| Compound | Space group | Case | experiment | Method | Remark | Result |
|---|---|---|---|---|---|---|
| trigonal BaSr2Hf3O9 | P-3m1, #164 | - | - | MACE-MPA-0+D3(BJ) (machine-learned potential) | - | elastic stiffness constant C44 110.5 GPa; Voigt-Reuss-Hill Poisson ratio ν_VRH 0.252; longitudinal wave speed c_L in a polycrystal 6.235 km/s; isotropic aggregate V_S 3.590 km/s; Debye temperature derived from elastic moduli 490.1 K |
| orthorhombic Rb2Se3 | Cmc21, #36 | [010] axis strained uniaxially by -2.25% | unstrained Rb2Se3 (Cmc21): volume = 34.02 Å³/atom (diffraction) | PET-OMat-S (machine-learned potential) | - | mean atomic volume 35.6 Å³/atom |
| tetragonal ordered ZnSe0.8Te0.2 | I-4m2, #119 | sheared by +4.5% between the [110] and [001] axes | - | r²SCAN | - | directionally averaged hole effective mass (harmonic mean) 0.305 m_e; energy relative to the unstrained structure 5.900 meV per atom; shear component of the stress tensor 1.786 GPa |
| monoclinic TaNbSe5 | Pm, #6 | - | - | SevenNet-0 (machine-learned potential) | without LO-TO splitting | highest-frequency Γ mode without LO–TO splitting 263 cm-1 |
| tetragonal BaSc4Si3 | P4/mmm, #123 | - | - | GGA-PBE | - | electronic density of states near the Fermi level (within about 0.2 eV) 0.746 states/eV per atom; polycrystalline shear modulus in the Voigt-Reuss-Hill approximation 37.32 GPa; VRH Young's modulus 92.58 GPa; elastic stiffness constant C11 114.7 GPa; elastic stiffness constant C12 45.67 GPa; elastic stiffness constant C13 38.31 GPa |
| monoclinic ordered Ge1.5Si1.5N4 | Cc, #9 | - | - | HSE06@PBE | - | theoretical energy gap 5.01 eV |
| tetragonal Mn3S2Se | I-4m2, #119 | (001) plane strained biaxially by -2.4% | - | GGA-PBE | not the ground state | electronic density of states near the Fermi level (within about 0.2 eV) 0.346 states/eV per atom; spin polarization near the Fermi level -30.47 %; largest local spin magnetic moment μ_spin 4.344 μB; energy relative to the unstrained structure 4.063 meV per atom; mean biaxial stress (tension positive) -1.033 GPa |
| hexagonal Y2InP3 | P-6m2, #187 | - | - | r²SCAN | - | electronic density of states near the Fermi level (within about 0.2 eV) 0.163 states/eV per atom |
| InAl2P2As | Imm2 | on the lattice of GaAl2P2As | - | HSE06@PBE | - | theoretical energy gap 1.77 eV |
| orthorhombic TaW2MoSe8 | Pmm2, #25 | (010) plane strained biaxially by -2% | - | PBE+D3(BJ) | - | first-shell Mo bond distance (max.) 2.528 angstrom; perpendicular strain ε_⊥ along the (010) normal 0.778 % |
| monoclinic CaHfRu4Ge4 | C2/m, #12 | sheared by +2.4% between the [001] and [010] axes | - | MS2 | - | electronic density of states near the Fermi level (within about 0.2 eV) 0.494 states/eV per atom |
| trigonal CSi3 | P3m1, #156 | +2.4% uniaxial deformation along [0001], cell otherwise fixed | - | Tersoff (force field) | - | energy relative to the unstrained structure 7.826 meV per atom; uniaxial tensile stress (negative in compression) 7.074 GPa |
| orthorhombic KNi3Sn3 | Pmmn, #59 | - | - | GGA-PBE | - | largest local spin magnetic moment μ_spin 0.000 μB |
| MgP2SnS6 | - | sheet, +1.6% biaxial strain in its plane | - | LDA | - | theoretical E_g (direct) 2.259 eV |
| W2S3Se | P3m1 | +2.4% biaxial strain in the (0001) plane | - | PBE+D3(BJ) | doubtful | average high-frequency dielectric constant 12.35; directionally averaged long-wavelength refractive index 3.515 |
| orthorhombic aluminum thiophosphate | I222, #23 | (001) plane strained biaxially by +0.8% | - | r2SCAN+D3(BJ) | - | first-shell S bond distance (max.) 2.254 angstrom; perpendicular strain ε_⊥ along the (001) normal -0.971 % |